DFT results

| Crystal | Symmetry | System | Functional | Remark | Result | experimental value |
|---|---|---|---|---|---|---|
| LiRbH<sub>2</sub>Br<sub>2</sub>Cl<sub>2</sub> | C2 | -2.4% uniaxial strain along [010] | HSE06 hybrid DFT | - | theoretical smallest direct gap 5.632 eV; reciprocal of the direction-averaged inverse hole effective mass 1.946 m_0 | - |
| Cd<sub>3</sub>S<sub>2</sub>Te | P6<sub>3</sub>mc | - | DFT (PBEsol) | - | formation energy -0.5 eV atom⁻¹ | - |
| MnS<sub>6</sub>F<sub>2</sub> | C2/m | spins alternating (110) planes | PBEsol+U+SOC | - | net magnetic moment μ 0.0 Bohr magnetons per atom | - |
| C<sub>10</sub>H<sub>9</sub>NO<sub>2</sub> | P2<sub>1</sub> | at 4 GPa | PET-OMAD-S+D3(BJ) (machine-learned potential) | - | mean atomic volume 8 Å3/atom | C10H9NO2 (P21) at ambient pressure: volume = 9.85 Å³/atom (294 K, diffraction) |
| AgC<sub>2</sub>N<sub>3</sub> | Cmcm | -1% uniaxial strain along [001] | vdW-DF-cx | - | theoretical bandgap 3.0 eV | - |
| Ru<sub>2</sub>CaS<sub>5</sub>O | Cm | -1% uniaxial strain along [100] | CHGNet 0.3.0 (machine-learned potential) | - | mean atomic volume 17 Å3/atom | - |
| TiCo2PtSi4 | Pm | - | DFT (PBEsol) | - | N(E) within ~0.2 eV of E<sub>F</sub> 0.493 states/eV per atom | - |
| Sn<sub>3</sub>Pt<sub>2</sub>IrRu<sub>3</sub>Ti<sub>3</sub> | Imm2 | - | HSEsol | - | theoretical bandgap 0.0 eV | - |
| Rh<sub>4</sub>Co | I4/m | on the lattice of IrRh4 | BLYP | - | N(E) within ~0.2 eV of E<sub>F</sub> 1.685 states/eV per atom; spin polarization around the Fermi energy -5.17 %; largest atomic spin magnetic moment 1.946 μB | - |
| WPbBa<sub>2</sub>O<sub>6</sub> | C2/m | - | HSE06 hybrid DFT | doubtful | reciprocal of the direction-averaged inverse hole effective mass 0.429 m_0 | - |
| Al<sub>5</sub>PtCu<sub>4</sub> | P4/mmm | - | HSE06 hybrid DFT | - | N(E) within ~0.2 eV of E<sub>F</sub> 0.184 states/eV per atom | - |
| Co<sub>3</sub>RuW<sub>2</sub> | R-3m | on the lattice of Nb2RuCo3 | WC | - | N(E) within ~0.2 eV of E<sub>F</sub> 1.540 states/eV per atom; spin polarization around the Fermi energy -19.28 %; largest atomic spin magnetic moment 0.780 μB | - |
| ordered Mg<sub>0.75</sub>Zn<sub>0.25</sub>O | Pmmm | +2% biaxial strain in the (100) plane, other dimensions held | DFT (PBEsol) | - | theoretical bandgap 2.7 eV | - |
| Nb2V2Si3 | C2/m | - | MACE-MPA-0 (machine-learned potential) | - | G<sub>VRH</sub> 64.38 GPa; Hill-averaged Young's modulus 169.6 GPa; Poisson's ratio (Voigt–Reuss–Hill average) 0.317; polycrystalline longitudinal sound velocity 6.256 km s⁻¹; polycrystalline transverse sound velocity 3.238 km s⁻¹; Debye temperature from elastic constants 443.9 K | - |
| arsenopyrite-type RhSb<sub>2</sub> | - | -2.4% uniaxial strain along [100] | CAM-B3LYP | doubtful | theoretical bandgap 2.5 eV | - |
| AuAgPt<sub>6</sub> | P4/mmm | +1.5% biaxial strain in the (001) plane | DFT (PBEsol) | - | mean atomic volume 16 Å3/atom | - |
| PdCs<sub>2</sub>IClBr<sub>2</sub> | Pm | - | r2SCAN+rVV10 | doubtful | reciprocal of the direction-averaged inverse hole effective mass 2.380 m_0 | - |
| CS2 | Pbcn | at 1.5 GPa | r2SCAN0 | - | theoretical bandgap 4.1 eV | - |
| Sc2SeTe2 | R3m | +2.4% biaxial strain in the (0001) plane | rev-vdW-DF2 | - | reciprocal of the direction-averaged inverse hole effective mass 0.571 m_0; total energy per atom referenced to zero strain 8.628 meV atom⁻¹; avg. in-plane stress (+ = tension) 2.080 GPa | - |
| In<sub>2</sub>Se | Pnnm | at 2 GPa | r2SCAN meta-GGA | - | length of lattice vector a 11.29 Å; b-axis lattice constant 15.12 Å; unit-cell edge length c 3.786 Å; mass density 6.343 g cm⁻³; ⟨d<sub>NN</sub>⟩ 2.788 Å; distance from selenium to the closest atom in its first coordination shell 2.740 Å | In2Se (phase not stated) at ambient pressure: density = 6.17 g/cm³ |
| SiAs | R3m | on the lattice of SiP | r2SCAN+D3(BJ) | - | B<sub>0</sub> 66 GPa | - |
| delta-Ga<sub>3</sub>Ni<sub>5</sub> | - | - | r2SCAN meta-GGA | - | mass density 9.075 g cm⁻³; ⟨d<sub>NN</sub>⟩ 2.441 Å; length of lattice vector a 6.683 Å; b-axis lattice constant 7.436 Å; unit-cell edge length c 3.701 Å; mean Ga-site bond distance (CN = 12) 2.552 Å | a = 6.72, b = 7.53, c = 3.77 Å (diffraction, on the paper's own axes) |
| In<sub>3</sub>B<sub>2</sub>As<sub>4</sub>Sb | Cm | - | r2SCAN meta-GGA | - | formation energy 0.0 eV atom⁻¹ | - |
| NiFe<sub>13</sub> | Amm2 | -1.5% biaxial strain in the (100) plane | DFT (PBEsol) | doubtful | length of lattice vector a 3.903 Å; b-axis lattice constant 2.384 Å; unit-cell edge length c 29.30 Å; mass density 9.557 g cm⁻³; ⟨d<sub>NN</sub>⟩ 2.383 Å; distance from iron to the closest atom in its first coordination shell 2.376 Å | - |
| AlNiBa<sub>2</sub> | R3m | - | PET-OMat-S (machine-learned potential) | - | formation energy -0.1 eV atom⁻¹ | - |
| ordered Ge<sub>0.5</sub>Sn<sub>0.5</sub>O<sub>2</sub> | C2 | - | DFT (PBEsol) | - | mean Sn-site bond distance (CN = 4) 1.945 Å | - |
| Bi<sub>4</sub>Sc<sub>2</sub>Ba<sub>3</sub> | C2/m | - | PET-MAD-S 1.6+D3(BJ) (machine-learned potential) | - | formation energy -1.0 eV atom⁻¹ | - |
| AsTaO<sub>4</sub> | Cmc2<sub>1</sub> | - | DFT-LDA | doubtful: it includes the strain energy of another functional's geometry | formation energy -2.5 eV atom⁻¹ | - |
| pyrite IrS<sub>2</sub> | - | - | HSE12+SOC | - | mean atomic volume 15 Å3/atom | IrS2 (Pnma): volume = 16.54 Å³/atom (diffraction) |
| PuSb | P4/mmm | - | HSE06 hybrid DFT | doubtful: it relaxed to a cell whose proportions differ from the given one's by over 8% | theoretical bandgap 0.0 eV | - |
| Au<sub>7</sub>Ge | Fm-3m | - | r2SCAN meta-GGA | - | formation energy 0.1 eV atom⁻¹ | - |
| Ga<sub>7</sub>P<sub>2</sub>As<sub>2</sub>Sb<sub>3</sub> | R3m | - | r2SCAN meta-GGA | - | formation energy -0.3 eV atom⁻¹ | - |